Within MACE-MPA-0 (machine-learned potential), monoclinic AgPd2S4 (space group P2/m) is found to have a cell volume per atom of 19.7 Å³/atom.
Within r2SCAN+D3(BJ), Sb6SeS5 (space group P1) (at 1 GPa) is found to have a cell volume per atom of 26.2 Å³/atom.
Within r2SCAN, monoclinic Cd2Hg2S3Se (space group Pm) (under biaxial strain of -0.75% in the (010) plane) is found to have a cell volume per atom of 26.4 Å³/atom.
tetragonal CeCoNiP2 (space group P4/nmm) was studied in r2SCAN, where its cell volume per atom equals 14.3 Å³/atom.
YPb3 (space group Pm-3m) was studied in PBEsol, where its cell volume per atom equals 27.8 Å³/atom. As measured, it has a volume of 27.89 Å³/atom (diffraction).
orthorhombic corrosive sublimate (HgCl2) (space group Pnma) (under biaxial strain of +1.5% in the (100) plane) was studied in rev-vdW-DF2, where its cell volume per atom equals 28.1 Å³/atom. Experiment gives unstrained HgCl2 (Pnma) a volume of 27.37 Å³/atom (diffraction).
Within PBEsol, tetragonal C4HgN4NiS4 (space group I-4) is found to have a cell volume per atom of 21.4 Å³/atom.
tetragonal AlMg4Pt3 (space group P4/mmm) was studied in PET-OMat-S (machine-learned potential), where its cell volume per atom equals 16.5 Å³/atom.
Within PBEsol, monoclinic Ca2GeSe4 (space group P2_1/m) is found to have a cell volume per atom of 25.2 Å³/atom.
Within EAM (force field), monoclinic Al6CoMoW (space group P2) is found to have a cell volume per atom of 16.6 Å³/atom.
NpPt (space group Cmcm) (+2% biaxial strain in the (001) plane) was studied in PBEsol, where its cell volume per atom equals 21.5 Å³/atom.
Within r2SCAN, rhombohedral As3Ga7N2Sb2 (space group R3m) (P = 0.5 GPa) is found to have a cell volume per atom of 20.9 Å³/atom.
LiIn2S3I (space group Cm) was studied in HSE06, where its cell volume per atom equals 27.7 Å³/atom.
Within PBEsol, orthorhombic Mg2O3V (space group Immm) (uniaxially strained by -1% along [010]) is found to have a cell volume per atom of 9.3 Å³/atom.
Within r2SCAN, rhombohedral magnesium aluminium oxide (MgAl2O4) (space group R3m) (uniaxially strained by -2.4% along [11-20]) is found to have a cell volume per atom of 9.3 Å³/atom. In the lab, unstrained MgAl2O4 (Fd-3m) shows a volume of 9.45 Å³/atom (diffraction).
Within MACE-MPA-0 (machine-learned potential), orthorhombic B4V3 (space group Immm) (uniaxially strained by +1.5% along [001]) is found to have a cell volume per atom of 8.7 Å³/atom. Experimentally, unstrained B4V3 (Immm) has a volume of 8.52 Å³/atom (diffraction).